Calculated properties

[PBEsol] Ti2Mo2GeSi (space group P4mm, no. 99), in the Ti2V2GeSi lattice: calculated band gap = 0.00 eV
[HSE12] TiZrGe (space group P4/nmm): calculated band gap = 0.00 eV
[PBEsol] delafossite PdCoO2 (space group R-3m, no. 166), under +1.2% shear between [11-20] and [1-100]: calculated band gap = 0.00 eV [experiment: unstrained PdCoO2 (R-3m): band gap = 0 eV (a metal, no gap)]
[HSE06] LuInN2 (space group I4_1/amd, no. 141): calculated band gap = 2.15 eV